Q: What does PBE give for Nb4BPTe2 (P-3m1, #164)?
A: The density is 7.621 g/cm³, the nearest-neighbor distance averaged over all atoms is 2.518 Å, the lattice parameter a is 3.616 Å, the c-axis length is 12.86 Å and the mean Te-site bond distance (CN = 6) is 2.940 Å.

Q: What does PBEsol give for delta-NbN?
A: The density is 8.460 g/cm³, the nearest-neighbor distance averaged over all atoms is 2.189 Å, the lattice parameter a is 4.378 Å and the mean Nb-site bond distance (CN = 6) is 2.189 Å.
When it is measured, the density is 8.47 g/cm³ (δ, cubic, B1 (rock-salt), calculated from X-ray lattice constants) and a = 4.41 Å (NaCl type (B1)).

Q: What does PBE give for CrVPt2Cd2 (R3m, #160) (remark: not the ground state)?
A: The density is 9.835 g/cm³, the nearest-neighbor distance averaged over all atoms is 2.667 Å, the lattice parameter a is 4.425 Å, the c-axis length is 21.45 Å and the mean V-site bond distance (CN = 10) is 2.952 Å.

Q: What does r²SCAN give for Hf4Zr2SiGeO16 (P-4m2)?
A: The density is 7.128 g/cm³, the nearest-neighbor distance averaged over all atoms is 1.862 Å, the lattice parameter a is 6.705 Å, the c-axis length is 6.494 Å and the mean Zr-site bond distance (CN = 4) is 1.934 Å.

Q: What does r²SCAN give for AlB2PAs2 (P3m1)?
A: The density is 3.987 g/cm³, the nearest-neighbor distance averaged over all atoms is 2.082 Å, the lattice parameter a is 3.534 Å, the c-axis length is 8.836 Å and the mean Al-site bond distance (CN = 4) is 2.313 Å.

Q: What does PBE give for ZrSiC2 (P3m1) (P3m1 order with 25% unlike pairs)?
A: The density is 4.430 g/cm³ and the nearest-neighbor distance averaged over all atoms is 1.990 Å.

Task: estimate the PBE result for Ga2PAs (P-4m2).
Answer: density 4.582 g/cm³, nearest-neighbor distance averaged over all atoms 2.427 Å, lattice parameter a 3.979 Å, c-axis length 11.23 Å and mean Ga-site bond distance (CN = 4) 2.435 Å

Q: What does PBEsol give for ordered ZrS0.5Se1.5 (C2, #5)?
A: The density is 4.061 g/cm³, the nearest-neighbor distance averaged over all atoms is 2.474 Å, the lattice parameter a is 8.226 Å, the unit cell dimension b is 10.92 Å, the c-axis length is 8.220 Å and the β (conventional cell) is 90.10 degrees.

Q: What does LDA give for CuAuSb (P4/nmm, #129)?
A: The density is 10.97 g/cm³, the nearest-neighbor distance averaged over all atoms is 2.642 Å, the lattice parameter a is 4.540 Å, the c-axis length is 5.616 Å and the mean Cu-site bond distance (CN = 6) is 2.655 Å.

Q: What does PBEsol give for InAuO (P4/mmm, #123)?
A: The density is 10.61 g/cm³, the nearest-neighbor distance averaged over all atoms is 2.324 Å, the lattice parameter a is 3.335 Å, the c-axis length is 4.613 Å and the mean Au-site bond distance (CN = 4) is 2.358 Å.

Task: estimate the PBEsol result for A15 Nb3Ir.
Answer: density 11.73 g/cm³, nearest-neighbor distance averaged over all atoms 2.630 Å, lattice parameter a 5.109 Å and mean Ir-site bond distance (CN = 12) 2.856 Å
As measured, it has a density of 11.52 g/cm³ and a = 5.134 Å (diffraction).

Q: What does PBEsol give for metacinnabar (HgS)?
A: The density is 7.586 g/cm³, the nearest-neighbor distance averaged over all atoms is 2.548 Å, the lattice parameter a is 5.884 Å and the mean Hg-site bond distance (CN = 4) is 2.548 Å.
Measurements on it find a density of 7730 kg/m³ (β, 298 K) and a = 5.815 Å (zincblende).

Q: What does PBE give for Zr2SnPtS8 (C2/m, #12) (33% unlike-species pairs, C2/m ordering)?
A: The density is 4.475 g/cm³, the nearest-neighbor distance averaged over all atoms is 2.515 Å, the lattice parameter a is 12.87 Å, the unit cell dimension b is 7.332 Å, the c-axis length is 12.47 Å and the β (conventional cell) is 108.4 degrees.

Task: estimate the LDA result for BaCO3 (P63/mmc).
Answer: density 5.034 g/cm³, nearest-neighbor distance averaged over all atoms 1.571 Å, lattice parameter a 5.359 Å, c-axis length 5.235 Å and minimum distance from Ba to any other atom 2.692 Å
Experiment gives BaCO3 (witherite, Pnma) a density of 4.219 g/cm³.

Q: What does r²SCAN give for ZnCdIn4Se8 (C2, #5)?
A: The density is 5.298 g/cm³, the nearest-neighbor distance averaged over all atoms is 2.563 Å, the lattice parameter a is 8.246 Å, the unit cell dimension b is 11.68 Å, the c-axis length is 8.255 Å and the β (conventional cell) is 90.02 degrees.

Q: What does PBEsol give for KNbO3 (Pm-3m, #221) ((001) in-plane biaxial strain of -1%)?
A: The density is 4.796 g/cm³, the nearest-neighbor distance averaged over all atoms is 2.142 Å, the minimum first-shell coordination distance d_min of Nb is 1.973 Å, the d_max from Nb to its first coordination shell is 2.001 Å and the strain along the (001) plane normal is 0.385 %.
When unstrained KNbO3 (cubic perovskite, Pm-3m) is measured, the density is 4.634 g/cm³ (calculated from crystal structure).

Q: What does PBE give for MgCu2Zn2O5 (R3m, #160)?
A: The density is 4.977 g/cm³, the nearest-neighbor distance averaged over all atoms is 1.972 Å, the lattice parameter a is 3.248 Å, the c-axis length is 39.69 Å and the mean Cu-site bond distance (CN = 4) is 1.988 Å.

Task: estimate the PBEsol result for CaCuO2 (P4/mmm, #123).
Answer: density 4.903 g/cm³, nearest-neighbor distance averaged over all atoms 2.052 Å, lattice parameter a 3.822 Å, c-axis length 3.145 Å and mean Cu-site bond distance (CN = 4) 1.911 Å
Experimentally, it has a = 3.853, c = 3.177 Å (powder).

Q: What does PBE+D3(BJ) give for CuAsPCl (P3m1, #156)?
A: The density is 4.671 g/cm³, the nearest-neighbor distance averaged over all atoms is 2.461 Å, the lattice parameter a is 3.559 Å, the c-axis length is 6.641 Å and the mean As-site bond distance (CN = 4) is 2.527 Å.

Q: What does r²SCAN give for SnGeSi2O8 (Immm, #71)?
A: The density is 5.627 g/cm³, the nearest-neighbor distance averaged over all atoms is 1.821 Å, the lattice parameter a is 5.736 Å, the unit cell dimension b is 6.135 Å, the c-axis length is 6.298 Å and the mean Sn-site bond distance (CN = 6) is 2.005 Å.

Task: estimate the PBEsol result for PdNiSi4 (R-3m, #166).
Answer: density 5.304 g/cm³, nearest-neighbor distance averaged over all atoms 2.369 Å, lattice parameter a 3.928 Å, c-axis length 39.00 Å and mean Pd-site bond distance (CN = 8) 2.467 Å

Task: estimate the PBEsol result for cubic GeTe (Fm-3m, #225) ((001) in-plane biaxial strain of +3%).
Answer: density 6.088 g/cm³, nearest-neighbor distance averaged over all atoms 2.948 Å, minimum first-shell coordination distance d_min of Ge 2.948 Å, d_max from Ge to its first coordination shell 3.042 Å and strain along the (001) plane normal -0.037 %
As measured, unstrained GeTe (β, cubic, Fm-3m) has a density of 6.19 g/cm³.

Task: estimate the PBE+D3(BJ) result for ordered ZrSe0.5Te1.5 (P3m1, #156).
Answer: density 6.342 g/cm³, nearest-neighbor distance averaged over all atoms 2.835 Å, lattice parameter a 3.813 Å, c-axis length 13.39 Å and mean Zr-site bond distance (CN = 6) 2.855 Å

Task: estimate the PBE+D3(BJ) result for ReSSe (P-6m2, #187).
Answer: density 9.227 g/cm³, nearest-neighbor distance averaged over all atoms 2.465 Å, lattice parameter a 3.163 Å, c-axis length 12.35 Å and mean Re-site bond distance (CN = 6) 2.465 Å